Compound & Symmetry & System & Theory & Average volume per atom [Å³/atom] & experiment \\
\hline
GeSiO$_{4}$ & C2, monoclinic & C2 ordering, 75% unlike pairs & GGA-PBE & 16.2 & - \\
FeCo$_{3}$PtNi$_{3}$ & P$\bar{4}$m2, tetragonal & - & EAM (force field) & 11.3 & - \\
In2GaN3 & P3m1 & - & GGA-PBE & 14.7 & - \\
Si$_{5}$C$_{3}$ & Pm, monoclinic & under uniaxial strain of +1% in the [100] direction & PET-MAD-S 1.6 (machine-learned potential) & 12.7 & - \\
BaSrZr$_{2}$O$_{6}$ & Pmm2, orthorhombic & - & GGA-PBEsol & 14.4 & - \\
Ga$_{2}$Al$_{3}$N$_{2}$As$_{3}$ & R3m, rhombohedral & - & PET-MAD-S 1.6 (machine-learned potential) & 17.6 & - \\
L10 CuNi & - & under uniaxial strain of +3% in the [100] direction & r²SCAN & 11.0 & - \\
ZrS2 & P42/nmc & - & SevenNet-l3i5 (machine-learned potential) & 21.4 & - \\
MnFe$_{3}$ & Cmmm, orthorhombic & - & MEAM (force field) & 11.9 & - \\
TiMo$_{2}$ & Fmmm, orthorhombic & under biaxial strain of +1.5% in the (010) plane & GGA-PBEsol & 15.6 & - \\
WMoAl$_{10}$ & P312, trigonal & - & r²SCAN & 15.1 & - \\
CuAu-ordered Ga$_{2}$AsSb & P$\bar{4}$m2, tetragonal & under uniaxial strain of +4.5% in the [001] direction & DFT-LDA & 25.4 & - \\
B2 CoAl & Pm-3m & at 3 GPa & r²SCAN & 11.2 & - \\
α-NaH$_{2}$N & - & - & GGA-PBEsol & 11.1 & volume = 11.79 Å³/atom (diffraction) \\
WSn$_{3}$S$_{8}$ & R$\bar{3}$m, rhombohedral & under biaxial strain of -0.8% in the (0001) plane & GGA-PBE & 23.9 & - \\
LiFeAs2O7 & C2 & - & PET-OMat-S (machine-learned potential) & 12.2 & - \\
InGa2B2N5 & I-4m2 & - & GGA-PBEsol & 9.6 & - \\
K$_{2}$CuSb & Cmcm, orthorhombic & under biaxial strain of -2% in the (001) plane & GGA-PBE & 32.8 & - \\
VW$_{3}$ & Cmmm, orthorhombic & - & GGA-PBE & 15.4 & - \\
Ti$_{2}$CN & P4/mmm, tetragonal & - & GGA-PBE & 9.9 & - \\
La$_{3}$Ti$_{2}$N$_{3}$O$_{4}$ & I$\bar{4}$m2, tetragonal & under uniaxial strain of -2% in the [110] direction & MACE-MPA-0 (machine-learned potential) & 13.3 & - \\
CoNi$_{3}$Si$_{8}$ & C2/m, monoclinic & under uniaxial strain of -0.5% in the [010] direction & GFN1-xTB (tight binding) & 14.5 & - \\
cubic lanthanum titanium trioxide & Pm$\bar{3}$m, cubic & pressure: 4 GPa & DFT-LDA & 11.5 & LaTiO3 (Pm-3m) at ambient pressure: volume = 12.05 Å³/atom (diffraction) \\
Ta$_{5}$P$_{6}$ & P6$_{3}$/mcm, hexagonal & under biaxial strain of +0.75% in the (10$\bar{1}$0) plane & MACE-MPA-0 (machine-learned potential) & 16.4 & - \\